First-principles data

## CoIn$_2$TiO$_6$ in P-6m2, No. 187
PET-OMat-S (machine-learned potential) results
elastic tensor component C$_{44}$: 61.46 GPa

## MoCuAl10 in R-3
EAM (force field) results
elastic tensor component C$_{44}$: 20.13 GPa
ν (Hill average): 0.348
longitudinal wave speed c$_L$ in a polycrystal: 5.585 km s⁻¹
polycrystalline shear wave velocity: 2.698 km s⁻¹
θ$_D$^el: 354.9 K

## InYAl$_2$N$_4$ in P-42m, No. 111
SevenNet-0 (machine-learned potential) results
elastic tensor component C$_{44}$: 66.85 GPa
ν (Hill average): 0.327
longitudinal wave speed c$_L$ in a polycrystal: 6.855 km s⁻¹
polycrystalline shear wave velocity: 3.474 km s⁻¹
θ$_D$^el: 483.4 K

## RuCo$_2$TiSi$_8$ in P4/mmm, No. 123
SevenNet-l3i5 (machine-learned potential) results
elastic tensor component C$_{44}$: 73.10 GPa
ν (Hill average): 0.391
longitudinal wave speed c$_L$ in a polycrystal: 6.308 km s⁻¹
polycrystalline shear wave velocity: 2.672 km s⁻¹
θ$_D$^el: 370.0 K

## GaAl$_2$P$_3$ in I-4m2, No. 119
PET-MAD-S 1.6 (machine-learned potential) results
elastic tensor component C$_{44}$: 62.45 GPa
ν (Hill average): 0.249
H$_V$ (empirical estimate): 7.235 GPa
longitudinal wave speed c$_L$ in a polycrystal: 6.991 km s⁻¹
polycrystalline shear wave velocity: 4.041 km s⁻¹
θ$_D$^el: 488.5 K

## Mn$_5$Co$_4$Pt in P4/mmm, No. 123
PET-OMat-S (machine-learned potential) results
elastic tensor component C$_{44}$: 108.3 GPa
ν (Hill average): 0.320
longitudinal wave speed c$_L$ in a polycrystal: 5.677 km s⁻¹
polycrystalline shear wave velocity: 2.923 km s⁻¹
θ$_D$^el: 421.7 K

## wurtzite indium nitride in P6$_3$mc, No. 186
PBEsol results
elastic tensor component C$_{44}$: 47.79 GPa
ν (Hill average): 0.327
H$_V$ (empirical estimate): 8.141 GPa
longitudinal wave speed c$_L$ in a polycrystal: 5.496 km s⁻¹
polycrystalline shear wave velocity: 2.787 km s⁻¹
θ$_D$^el: 373.7 K
measured: Vickers hardness = 11.2 GPa, Debye temperature = 660 K (wurtzite, calorimetric, calorimetry); InN (P63mc): C44 = 55 GPa (film, grazing-incidence inelastic x-ray scattering)

## Sr2RuNbO6 in P4/mmm
MACE-MPA-0 (machine-learned potential) results
elastic tensor component C$_{44}$: 55.56 GPa

## AlPS4 in I-4
PET-OMAD-S (machine-learned potential) results
elastic tensor component C$_{44}$: 26.05 GPa
ν (Hill average): 0.231
longitudinal wave speed c$_L$ in a polycrystal: 4.374 km s⁻¹
polycrystalline shear wave velocity: 2.586 km s⁻¹
θ$_D$^el: 304.3 K

## Ti$_2$Ru$_4$NiAl$_3$ in P4mm, No. 99
PET-OMat-S (machine-learned potential) results
elastic tensor component C$_{44}$: 85.34 GPa

## ordered InP$_{0.5}$Sb$_{0.5}$ in P3m1, No. 156
optB88-vdW results
elastic tensor component C$_{44}$: 17.11 GPa

## IrCoSi4 in P4/mmm
SevenNet-l3i5 (machine-learned potential) results
remark: doubtful: it relaxed to a cell whose proportions differ from the given one's by over 8%
elastic tensor component C$_{44}$: 57.12 GPa

## CaNiO$_2$ in R-3m, No. 166
rigid-ion Morse (force field) results
remark: doubtful: it relaxed to a cell whose proportions differ from the given one's by over 8%
elastic tensor component C$_{44}$: 92.23 GPa
ν (Hill average): 0.287
longitudinal wave speed c$_L$ in a polycrystal: 7.093 km s⁻¹
polycrystalline shear wave velocity: 3.874 km s⁻¹
θ$_D$^el: 572.9 K

## Ca6PBiCl6 in P4/mmm
PET-OMAD-S (machine-learned potential) results
elastic tensor component C$_{44}$: 17.46 GPa
ν (Hill average): 0.236
longitudinal wave speed c$_L$ in a polycrystal: 4.847 km s⁻¹
polycrystalline shear wave velocity: 2.849 km s⁻¹
θ$_D$^el: 311.0 K

## RuAl2 in I4/mmm
vdW-DF-C09 results
elastic tensor component C$_{44}$: 172.8 GPa
ν (Hill average): 0.210
longitudinal wave speed c$_L$ in a polycrystal: 7.442 km s⁻¹
polycrystalline shear wave velocity: 4.511 km s⁻¹
θ$_D$^el: 617.2 K
measured: RuAl2 (orthorhombic TiSi2 type, Fddd): Debye temperature = 520 K (ceramic, from elastic constants, ultrasonic pulse echo)

## Fe$_3$GaBi in R-3m, No. 166
PET-OMat-S (machine-learned potential) results
elastic tensor component C$_{44}$: 43.36 GPa

## Mg$_2$PbBiBr$_3$ in P4/mmm, No. 123
PET-OMat-S (machine-learned potential) results
elastic tensor component C$_{44}$: 10.28 GPa

## FeNi$_3$S$_8$ in R-3, No. 148
MACE-MPA-0 (machine-learned potential) results
elastic tensor component C$_{44}$: 66.14 GPa
ν (Hill average): 0.257
longitudinal wave speed c$_L$ in a polycrystal: 6.517 km s⁻¹
polycrystalline shear wave velocity: 3.728 km s⁻¹
θ$_D$^el: 509.6 K

## B2 ruthenium aluminide
revPBE results
elastic tensor component C$_{44}$: 124.5 GPa
ν (Hill average): 0.273
longitudinal wave speed c$_L$ in a polycrystal: 6.587 km s⁻¹
polycrystalline shear wave velocity: 3.682 km s⁻¹
θ$_D$^el: 509.9 K
measured: Poisson's ratio = 0.28 (polycrystal, experimental column of Table 8)

## Sn$_3$Pb$_3$Si$_2$ in P3m1, No. 156
PET-MAD-S 1.6 (machine-learned potential) results
elastic tensor component C$_{44}$: 17.46 GPa

## KGdSn2O6 in P4/mmm
MACE-MPA-0 (machine-learned potential) results
elastic tensor component C$_{44}$: 75.00 GPa

## BiPSTe$_2$ in R3m, No. 160
LDA results
elastic tensor component C$_{44}$: 25.53 GPa
ν (Hill average): 0.247
longitudinal wave speed c$_L$ in a polycrystal: 3.364 km s⁻¹
polycrystalline shear wave velocity: 1.950 km s⁻¹
θ$_D$^el: 217.6 K

## SnPbSi$_6$ in R3m, No. 160, on the lattice of SnGeSi6
PBE results
elastic tensor component C$_{44}$: 33.64 GPa
ν (Hill average): 0.293
longitudinal wave speed c$_L$ in a polycrystal: 5.338 km s⁻¹
polycrystalline shear wave velocity: 2.889 km s⁻¹
θ$_D$^el: 340.2 K

## body-centered cubic molybdenum
LAK results
elastic tensor component C$_{44}$: 93.02 GPa
ν (Hill average): 0.297
longitudinal wave speed c$_L$ in a polycrystal: 6.349 km s⁻¹
polycrystalline shear wave velocity: 3.409 km s⁻¹
θ$_D$^el: 446.8 K
measured: C44 = 109.2 GPa (bcc, 298 K), Poisson's ratio = 0.307, longitudinal speed of sound = 6250 m/s, or 6.25 km/s (bcc), transverse speed of sound = 3.348 km/s (sample density 10.09 g/cm3), Debye temperature = 460 K (calorimetric, natural isotopic composition)

## Na$_3$CaYSe$_4$ in P-43m, No. 215
PBEsol results
elastic tensor component C$_{44}$: 9.07 GPa
ν (Hill average): 0.380
longitudinal wave speed c$_L$ in a polycrystal: 3.923 km s⁻¹
polycrystalline shear wave velocity: 1.726 km s⁻¹
θ$_D$^el: 186.2 K

## AuIn in P4/mmm, started as P4/mmm
PET-OMat-S (machine-learned potential) results
elastic tensor component C$_{44}$: 0.76 GPa
ν (Hill average): 0.471
longitudinal wave speed c$_L$ in a polycrystal: 2.401 km s⁻¹
polycrystalline shear wave velocity: 0.559 km s⁻¹
θ$_D$^el: 68.49 K

## HfNbCN in P3m1, No. 156
PET-MAD-S 1.6 (machine-learned potential) results
elastic tensor component C$_{44}$: 142.2 GPa
ν (Hill average): 0.242
longitudinal wave speed c$_L$ in a polycrystal: 6.796 km s⁻¹
polycrystalline shear wave velocity: 3.965 km s⁻¹
θ$_D$^el: 581.1 K

## InGaAlSb$_3$ in P3m1, No. 156
PET-OMat-S (machine-learned potential) results
elastic tensor component C$_{44}$: 19.13 GPa
ν (Hill average): 0.276
H$_V$ (empirical estimate): 3.343 GPa
longitudinal wave speed c$_L$ in a polycrystal: 3.800 km s⁻¹
polycrystalline shear wave velocity: 2.115 km s⁻¹
θ$_D$^el: 220.3 K

## Pd$_2$PtNiGe$_2$ in P-6m2, No. 187
PET-OMat-S (machine-learned potential) results
elastic tensor component C$_{44}$: 34.68 GPa

## Ti$_3$TaCo$_8$ in R3m, No. 160
SevenNet-l3i5 (machine-learned potential) results
elastic tensor component C$_{44}$: 59.71 GPa
ν (Hill average): 0.342
longitudinal wave speed c$_L$ in a polycrystal: 5.574 km s⁻¹
polycrystalline shear wave velocity: 2.732 km s⁻¹
θ$_D$^el: 395.4 K

## YIn$_2$N$_3$ in P-3m1, No. 164
PET-MAD-S 1.6 (machine-learned potential) results
elastic tensor component C$_{44}$: 81.59 GPa
ν (Hill average): 0.259
longitudinal wave speed c$_L$ in a polycrystal: 6.238 km s⁻¹
polycrystalline shear wave velocity: 3.558 km s⁻¹
θ$_D$^el: 498.4 K

## Hf$_2$GeSiO$_8$ in I-4m2, No. 119
PET-OMat-S (machine-learned potential) results
elastic tensor component C$_{44}$: 93.39 GPa
ν (Hill average): 0.303
longitudinal wave speed c$_L$ in a polycrystal: 6.877 km s⁻¹
polycrystalline shear wave velocity: 3.657 km s⁻¹
θ$_D$^el: 540.4 K